HSE06@PBE gives 2H-SiC(10-10) surface (H-terminated 13.3 Å slab) an ionization energy of 5.5 eV.
DFT-PBE predicts that a (1 0 0)-oriented surface of monoclinic CoCu intermetallic (C2/m) (slab thickness = 12.3 Å) has a mean distance to the nearest neighbour of 2.435 Å, a distance between the film's outermost nuclei of 10.42 Å and a shortest distance between two atoms of 2.380 Å.
DFT-PBE gives rhombohedral Ge1 Se1 Sn1 Te1 (R3m) (remark: without LO-TO splitting) a top optical phonon of 166 cm-1.
DFT-r2SCAN gives the Sb_Nb defect in trigonal tantalum niobium carbide TaNbC2 (P-3m1) (dopant: Sb, 25%) a lattice constant a of 3.719 Å, a lattice constant c of 9.050 Å, a mean distance from the doped site to its 5 nearest neighbours of 2.245 Å and a change in volume per atom of 3.231 %.
DFT (LDA) predicts that Zn4S3Se (Pmm2) (remark: doubtful: it includes the strain energy of another functional's geometry) has an energy of formation of -0.8 eV/atom.
DFT-r2SCAN gives the (001) surface of BaNi2As2 (C2/m) (11.7 Å film) (remark: doubtful: it includes the strain energy of another functional's geometry) a surface energy of 0.7 J/m2.
SevenNet-l3i5 (machine-learned potential) gives HfZrTi2Se8 (P2/m) (remark: doubtful: it includes the strain energy of another functional's geometry) an energy of formation of -1.2 eV/atom.
DFT-PBE predicts that a freestanding sheet of S1 Se2 Te1 Zr2 has a calculated band gap of 0.0 eV.
Measurements on TiO2 (brookite, Pbca) find a mean surface energy of 1 J/m² (calorimetry). Buckingham (force field) predicts that the (010) surface of brookite TiO2 (Pbca) (13.9 Å film) has a surface energy of 2.2 J/m2.
DFT-PBEsol predicts that tetragonal Ge1 O4 Zr1(1 0 0) surface (I-4m2) (slab thickness = 7.7 Å) has an electron affinity of 4.0 eV.
PBEsol+U predicts that orthorhombic Hf1 O8 Ti1 V1 Zr1 (Cmm2) (remark: doubtful: it includes the strain energy of another functional's geometry) has an energy of mixing from HfZr2TiO8 and HfV2TiO8 in the Cmm2 structure of 15.02 meV/atom.
r2SCAN0 gives rhombohedral magnesium scandium gallium oxide MgScGaO4 (R3m) a calculated band gap of 6.3 eV.
MACE-MPA-0 (machine-learned potential) predicts that a (11-20)-oriented surface of hexagonal MnBi intermetallic (P63/mmc) (slab thickness = 6.5 Å) has a surface energy of 0.8 J/m2.
When CaTe (Fm-3m) is measured, the volume is 31.93 Å³/atom (diffraction). DFT (LDA) predicts that rock-salt CaTe (Fm-3m) has a volume of 30 Å³/atom.
DFT-PBEsol predicts that cubic cesium rubidium oxide CsRb7O4 (P-43m) has a volume of 26 Å³/atom.
DFT-r2SCAN gives rhombohedral As2 Mo2 O1(0001) surface (R-3m) (slab thickness = 6.3 Å) (remark: doubtful: it includes the strain energy of another functional's geometry) a surface energy of 0.7 J/m2.
In the lab, MoTe2 (P63/mmc) shows a band gap of 1.04 eV (unstrained, layered flake in photodetector). r2SCAN+rVV10 predicts that W substituting for Mo in 2H-MoTe2 (P63/mmc) (under +1% of biaxial strain in the (0001) plane, 1 in 8) has a calculated widest gap near the Fermi level of 0.776 eV and a calculated gap between filled and empty levels of 0.776 eV.
RPBE gives D019 NbCo3(0001) surface (slab thickness = 6.2 Å) (remark: doubtful: it includes the strain energy of another functional's geometry) a surface energy of 2.4 J/m2.
DFT-r2SCAN gives MnRuO3 (R3c) (remark: doubtful) a volume of 10 Å³/atom.
PBE+D3 gives Hg substituting for Ga in Al2GaNP2 (P3m1) (1 in 4) a calculated gap between filled and empty levels of 0.000 eV.
DFT-PBEsol gives a freestanding sheet of Cl1 I5 Pb3 (remark: doubtful) an ionization energy of 6.4 eV.
PW91 gives the (110) surface of B33 ZrNi (Cmcm) (9.4 Å film) a surface energy of 2.1 J/m2.
PET-OMat-S (machine-learned potential) gives monoclinic C1 Ge3 Si2 Sn2 (Pm) a shear modulus (Hill average) of 42.11 GPa, a Young's modulus (Hill average) of 105.2 GPa, a Poisson's ratio (Hill average) of 0.248 and a Vickers hardness (empirical estimate) of 6.358 GPa.
DFT-PBEsol predicts that trigonal indium gallium aluminum phosphide InGaAlP3 (P3m1) has a lattice constant a of 3.952 Å, a lattice constant c of 9.723 Å, a density of 3.844 g/cm³, a mean distance to the nearest neighbour of 2.386 Å and a shortest distance between two atoms of 2.352 Å.
DFT-PBEsol predicts that the P_O defect (next to 1 Ti) in monoclinic hafnium titanium oxide HfTiO4 (P21/m) (1/32 substitution) has a net spin moment of the cell of 1 μB and a largest spin moment on one atom of 0.126 μB.
AM05 gives a sheet of Ga2BiSbTe6 (remark: doubtful) an ionization energy of 5.0 eV.
DFT-PBEsol gives trigonal Ba1 O6 Sb1 Ta1 (P312) a lowest optical phonon at the zone centre (negative if imaginary) of 86.61 cm⁻¹, a mean electronic relative permittivity of 3.825, a long-wavelength refractive index (mean over directions) of 1.956 and a birefringence (extraordinary less ordinary index) of -0.249.
DFT-PBEsol gives tetragonal yttrium scandium nitride YScN2(1 1 0) surface (P4/mmm) (slab thickness = 9.4 Å) a mean distance to the nearest neighbour of 2.229 Å, a distance between the film's outermost nuclei of 7.133 Å and a shortest distance between two atoms of 2.114 Å.
DFT-PBE gives a neutral Ge vacancy in GeSi5 (P-1) (24-atom cell, Si-rich) (remark: doubtful: the cell, or its vacuum, may be too small for this result) a defect formation energy of 2.8 eV.
DFT-PBE predicts that a freestanding sheet of trigonal S1 Se1 W1 (P3m1) (2-layer-thick film) has a hole mass (harmonic mean over directions) of 0.810 m_e.
DFT (LDA) gives a sheet of HfZrS2Se2 (C2/m) (1 layer) an electron affinity of 5.5 eV.
DFT-PBEsol gives the In_Ba defect in tetragonal barium niobium zirconium oxide Ba2NbZrO6 (P4/mmm) (1/8 substitution) a substitution energy of 3.8 eV.